Computed values

NbPtAl2 (Cmmm, No. 65) by HSE06 hybrid DFT → average volume per atom 15.5 Å3/atom
MgZnO2 (I4_1/amd, No. 141), -0.75% (001) biaxial strain by WC → average volume per atom 9.5 Å3/atom
Ca2CdC3N6 (C2/m, No. 12) by AM05 → average volume per atom 14.1 Å3/atom
D0a NbNi3, uniaxially strained by +2% along [010] by DFT (PBEsol) → average volume per atom 12.0 Å3/atom; vs measured: unstrained NbNi3 (Pmmn): volume = 12.44 Å³/atom (diffraction)
Ta2W3Ti4 (P-3m1, No. 164) by DFT (PBEsol) → average volume per atom 16.1 Å3/atom
La2PdSi3 (Pmm2, No. 25), +1% (001) biaxial strain by DFT (PBEsol) → average volume per atom 21.6 Å3/atom
D022 NbAl3 (I4/mmm) by MS-B86bl → average volume per atom 16.0 Å3/atom
TiTe2S (P2_1/m, No. 11) by rVV10 → average volume per atom 24.6 Å3/atom
HfRh3 (R-3m, No. 166) by r²SCAN+SOC → average volume per atom 15.0 Å3/atom; vs measured: HfRh3 (Pm-3m): volume = 14.96 Å³/atom (diffraction)
stannite-type Cu2CdGeTe4 by r2SCAN meta-GGA → average volume per atom 28.7 Å3/atom
Si3C (C2/m, No. 12) by r2SCAN meta-GGA → average volume per atom 14.9 Å3/atom
Be2CdHgTe4 (I-4, No. 82) by HSE06 hybrid DFT → average volume per atom 28.0 Å3/atom